## Pb₃O₂Br₂ [C2/m]
DFT (r2SCAN) results
cell volume per atom: 26 Å³ per atom
lab value: Pb3O2Br2 (Pnma): volume = 25.20 Å³/atom (diffraction)

## Ti₅Se₄ [I4/m]
SevenNet-l3i5 (machine-learned potential) results
elastic tensor component C44: 48.40 GPa
Poisson's ratio (Voigt–Reuss–Hill average): 0.316
polycrystalline longitudinal elastic wave velocity vl: 4.791 km/s
shear sound speed (polycrystalline): 2.485 km/s
Debye temperature derived from elastic moduli: 313.0 K

## AlCoAg₁₄ [Cmmm]
DFT (PBEsol) results
density ρ: 10.23 g/cc
mean NN distance: 2.808 Å
length of lattice vector a: 5.682 Å
cell parameter along the b axis: 16.03 Å
c lattice constant: 5.688 Å
average distance from the Al site to its 12 nearest neighbors: 2.819 Å

## Rb₂CrCl₂Br₂ [I4/mmm]
DFT (PBEsol) results
cell volume per atom: 29 Å³ per atom